First-principles data

We ran r²SCAN on cubic ordered Cd0.75Zn0.25F2 (Pm-3m) and found that its volume is 12.3 Å³/atom.
We ran r2SCAN+rVV10 on Na2LaAcTe4 (P2/m) and found that its volume is 35.2 Å³/atom.
When monoclinic TaOBrCl2 (C2/m) is calculated with r2SCAN+rVV10, the volume is 23.8 Å³/atom.
When monoclinic BaSnSiS4 (P2_1/m) is calculated with r2SCAN+rVV10, the volume is 25.0 Å³/atom.
When tetragonal Zr4TiSiSb2 (I4/mcm) is calculated with r²SCAN, the volume is 20.2 Å³/atom.
When tetragonal YMg4Ag5 (P4/mmm) is calculated with r²SCAN, the volume is 19.2 Å³/atom.
When monoclinic Rb2(PF6)Cl (C2/m) is calculated with r²SCAN, the volume is 18.8 Å³/atom.
When Sr3O(CO4) (I4/mcm) is calculated with r²SCAN, the volume is 12.9 Å³/atom.
When hexagonal HfZrSnC (P6_3mc) is calculated with r²SCAN, the volume is 17.7 Å³/atom.
When trigonal TbAlTeO6 (P312) is calculated with r²SCAN, the volume is 11.9 Å³/atom.
We ran r²SCAN on monoclinic CuInZrSe3 (P2_1/m) and found that its volume is 24.5 Å³/atom.
When hexagonal Ni5Si3 (P6_3/mcm) is calculated with r²SCAN, the volume is 11.1 Å³/atom.
We ran r2SCAN+rVV10 on monoclinic C6H8KNO4 (C2/c) and found that its volume is 9.9 Å³/atom. In the lab, it shows a volume of 10.35 Å³/atom (100 K, diffraction).
When monoclinic Y8PtCu2 (C2/m) is calculated with r²SCAN, the volume is 26.2 Å³/atom.
When hexagonal Mg2Zn (P-62m) is calculated with r²SCAN, the volume is 19.1 Å³/atom.
We ran r²SCAN on monoclinic Li2MnPtO6 (C2) and found that its volume is 10.4 Å³/atom.